Simulation summary

Formula  Symmetry  Case  Functional  Computed band gap [eV]  measured
monoclinic In$_2$AlN$_2$Sb  Pm, #6  -  DFT-PBEsol  0.00  -
SiC3  R3m  +0.75% biaxial strain in the (0001) plane  DFT-PBEsol  1.39  -
tetragonal Sr$_2$AlNbO$_6$  P4/mmm, #123  -  DFT (LDA)  0.46  -
orthorhombic BiInO$_3$  Pnma, #62  biaxially strained by +2% in the (001) plane  PBE+D3  2.22  -
4H-PbI2  P63mc  -  GW (G0W0 from PBE)  3.11  PbI2 (P63mc): band gap = 2.54 eV (nanostructure, 6 nm, 4 K, band-edge exciton photoluminescence peak wavelength)
AlN  -  -  rSCAN  4.96  band gap = 6.2 eV (wurtzite, 298 K)
orthorhombic YTaO$_4$  Cmmm, #65  fixed ScTaO$_4$ cell  DFT-PBE  2.90  unstrained YTaO4 (phase not stated): optical gap = 5.0 eV (luminescence excitation spectrum)
trigonal LaSbIn$_2$O$_6$  P$\bar{3}$m1, #164  -  WC  0.79  -
monoclinic CSi$_5$  C2/m, #12  -  DFT-PBEsol  0.00  -
wurtzite BeSe  P63mc  +3% biaxial strain in the (0001) plane, other dimensions held  HSE06@PBE  4.19  unstrained BeSe (F-43m): band gap = 4.0 eV
hexagonal WS$_2$  P6$_3$/mmc, #194  P = 3 GPa  DFT-HSE06  1.16  WS2 (2H, P63/mmc) at ambient pressure: band gap = 1.35 eV (bulk)
rhombohedral ordered Mg$_{0.625}$Zn$_{0.375}$O  R3m, #160  biaxially strained by -2.25% in the (0001) plane  DFT-r2SCAN  3.21  -
cubic perovskite PbSnO3  Pm-3m  -  GW (G0W0 from PBE)  2.18  PbSnO3 (Fd-3m): band gap = 2.8 eV (powder, UV-vis diffuse reflectance)
Sc2YBN4  P3m1  under 8 GPa pressure  DFT-PBEsol  1.76  -
monoclinic BiSbSe$_3$  Cc, #9  biaxially strained by +1% in the (100) plane  revPBE  0.75  -
Hf2ZrTiN4  R3m  -  DFT-PBE  0.00  -